Computed values

Q: What does PBEsol give for A15 V3As(110) surface [Pm-3n]?
A: The surface energy per unit area is 2.51 J/m².

Task: estimate the r2SCAN result for hexagonal GdFe4B [P6/mmm].
Answer: maximum on-site magnetic moment 7.35 Bohr magnetons, magnetization 0.20 T, abs((N_↑ − N_↓)/(N_↑ + N_↓)) at E_F 19 % and FM stabilisation energy against the most favourable competing order -89 meV per magnetic atom

Q: What does r2SCAN give for the (101) surface of Sc5Si4 [P41212]?
A: The surface energy per unit area is 1.47 J/m².

In the lab, CdTiO3 (Pna21) shows a volume of 11.03 Å³/atom (diffraction).
Task: estimate the r2SCAN result for CdTiO3 [Pna21].
Answer: volume 11.0 Å³ per atom

Task: estimate the r2SCAN result for AlTaO4 [C2/m].
Answer: calculated electronic band gap 4.67 eV

Task: estimate the r²SCAN0 result for monoclinic CuSi23O48 [C2].
Answer: calculated electronic band gap 3.29 eV

Q: What does r2SCAN give for hexagonal LaTaSi3 [P6_3/mmc]?
A: The bulk elastic modulus is 126 GPa.

Task: estimate the HSE06 result for Bi2O2(TeO3) [Aem2].
Answer: net magnetization 0.00 μB per atom

Q: What does r²SCAN+rVV10 give for trigonal WMo2O8 [P-3m1]?
A: The volume is 15.1 Å³ per atom.

Task: estimate the G0W0 with spin-orbit coupling result for cubic NaLi2Sb [Fm-3m].
Answer: calculated electronic band gap 1.61 eV

Task: estimate the r²SCAN+rVV10 result for HgInGaS4 [I-4].
Answer: net magnetization 0.00 μB per atom

Q: What does r²SCAN+rVV10 give for trigonal Zr6N [P-31m]?
A: The shear modulus is 57 GPa and the Young's modulus E is 147 GPa.

Q: What does r²SCAN+rVV10 give for alpha-ZrSi [Pnma]?
A: The net magnetization is 0.00 μB per atom.

Q: What does HSE06 give for trigonal SrCa2O3 [P-3m1]?
A: The calculated electronic band gap is 5.01 eV.

Task: estimate the r2SCAN result for interstitial nitrogen in monoclinic Hf2TaC2 [C2/c].
Answer: single-atom nitrogen binding energy in the host 3.68 eV, volume occupied by a single inserted N atom -1.9 Å3 and change in the cell's net magnetic moment due to a single nitrogen interstitial 0.00 Bohr magnetons

Task: estimate the HSE06 with spin-orbit coupling where it matters, at 300 K result for tetragonal Ga2GeSe [I-42d].
Answer: HSE06 density-of-states hole mass m_dh 0.83 m_e

Q: What does a search for surface states (r²SCAN+rVV10) give for CdZn2Te3 [Cc] (remark: may differ on a face or cut of like energy)?
A: The calculated intrusion of empty surface bands into the bulk gap is 0.00 eV, the calculated in-gap extent of occupied surface states above the bulk VBM is 0.00 eV and the calculated energy range of the band gap covered by surface states is 0.00 eV.

Task: estimate the r²SCAN+rVV10 result for orthorhombic BaPd2Ga(120) surface [Pnma].
Answer: electron work function 2.87 eV

Q: What does r2SCAN give for a neutral copper monovacancy in gruzdevite (Cu6Hg3Sb4S12)?
A: The net magnetic moment of the vacancy supercell relative to the pristine supercell is 0.00 Bohr magnetons.

Task: estimate the r2SCAN result for a neutral indium monovacancy in tetragonal Cu3InTe4 [I-42m] (In-rich conditions).
Answer: ΔE_f 2.72 eV

Task: estimate the r2SCAN result for monoclinic barium indate (Ba2In2O5) [P2_1/c].
Answer: shear modulus 11 GPa and Young's modulus E 30 GPa

Q: What does r2SCAN give for orthorhombic FeAg24Sn7 [Imm2]?
A: The mass per unit volume is 9.74 g/cc, the decomposition energy ΔE_d (compound minus competing phases) is 59 meV atom⁻¹, the energy of cohesion is 2.95 eV/atom and the N(E_F) is 0.29 per eV per atom.

Task: estimate the r²SCAN+rVV10 result for monoclinic Sc4C2Cl5 [C2/m].
Answer: mass per unit volume 3.04 g/cc, decomposition energy ΔE_d (compound minus competing phases) 105 meV atom⁻¹, energy of cohesion 5.38 eV/atom and N(E_F) 0.17 per eV per atom

Task: estimate the r²SCAN+rVV10 result for the (111) surface of Gd3SnO [Pm-3m].
Answer: surface energy per unit area 1.06 J/m²